DFT results

Formula, Space group, System, Theory, Remark, Result, measured
Ba2F3N3Rh2, "Fmm2, #42", -, SevenNet-l3i5 (machine-learned potential), without LO-TO splitting, highest zone-center phonon 1137 cm-1, -
ordered Ba0.5Ca0.5TiO3, "Amm2, #38", -, DFT (r2SCAN), -, electron effective mass 0.76 m_e, -
Co5Ge3NiSi3, "Imm2, #44", -, DFT-PBEsol, -, formation energy -0.3 eV/atom, -
As5O9Rb3, "P31m, #157", -, SevenNet-l3i5 (machine-learned potential), -, elastic constant C44 4.65 GPa; Poisson's ratio (Hill average) 0.312; longitudinal speed of sound in a polycrystal 2.507 km/s; transverse speed of sound in a polycrystal 1.310 km/s; elastic Debye temperature 155.6 K, -
ordered Mg0.5Zn0.5O, "P3m1, #156", -, DFT (LDA), -, bulk modulus 142 GPa, -
w-BN, -, -2% uniaxial strain along [11-20], DFT (r2SCAN), -, theoretical smallest direct gap 8.820 eV, "BN (hexagonal (layered), P63/mmc): smallest direct gap = 6.42 eV (film, 300 K, photocurrent excitation spectroscopy)"
GeIn2O7Si, "Cm, #8", -, DFT-PBEsol, -, electron effective mass 0.29 m_e, -
CdMnSe2, P-3m1, -, DFT-PBEsol, not the ground state, largest spin moment on one atom 4.119 μB, -
S3Sb2, "Pnma, #62", -, PET-OMAD-S+D3(BJ) (machine-learned potential), -, formation energy -0.4 eV/atom, formation enthalpy = -141.8 kJ/mol (298 K)
InAlAsSb, R3m, -, DFT (LDA), -, bulk modulus 58 GPa, -
CoIr3O12Rb6, "R-3, #148", -, PBE+U, -, largest spin moment on one atom 0.870 μB, -
ordered W0.5Mo0.5S3, "P2_1, #4", -, HSE06@PBE, -, theoretical smallest direct gap 1.521 eV, -
Ba2NaO10Ta3, "P4/mmm, #123", -, DFT-PBE, -, electron effective mass 0.42 m_e, -
α-Co, -, -, AM05, -, magnetic moment 1.5 μB/atom, saturation moment per atom = 1.7 μB (bulk)
rhombohedral CsGeBr3, R3m, +2% biaxial strain in the (0001) plane, DFT-PBE, -, lowest optical phonon at the zone centre (negative if imaginary) 21.93 cm⁻¹, -
BiGaGeSe4, "I-4m2, #119", -, DFT (LDA), -, volume 24 Å³/atom, -
NiSi4Zr, "R-3m, #166", -, WC, -, density of states within about 0.2 eV of the Fermi level 0.283 states/eV per atom, -
LaO6Sc2Y, "I-42m, #121", -, DFT (LDA), -, theoretical band gap 3.2 eV, -
ordered Ni3Ga0.5Al0.5, "P4/mmm, #123", -, DFT-PBEsol, -, magnetic moment 0.2 μB/atom, -
ordered Sn0.5Si1.5GeC, "P3m1, #156", -, DFT (LDA), doubtful: it includes the strain energy of another functional's geometry, formation energy 0.2 eV/atom, -
Sn2WReS8, Pmm2, -, DFT-PBEsol, "doubtful: the cells may differ in a second way, such as a distortion that only some of them made, so their differences needn't come from the stated change", density of states within about 0.4 eV of the Fermi level 0.347 states/eV per atom, -
Mg2PdZn, "P4/mmm, #123", -, DFT-PBEsol, doubtful, mean Fermi velocity 9.670 10⁵ m/s, -
perovskite CMgNi3, -, "+1.6% uniaxial strain along [001], other dimensions held", DFT-PBE, -, "density of states within about 0.2 eV of the Fermi level 0.886 states/eV per atom; energy relative to the unstrained cell 2.639 meV/atom; uniaxial stress, positive in tension 4.676 GPa", -
hexagonal CrTe, -, +1% biaxial strain in the (0001) plane, DFT (r2SCAN), not the ground state, magnetic moment 0.0 μB/atom, "unstrained CrTe (NiAs type, P63/mmc): saturation moment per atom = 1.23 μB"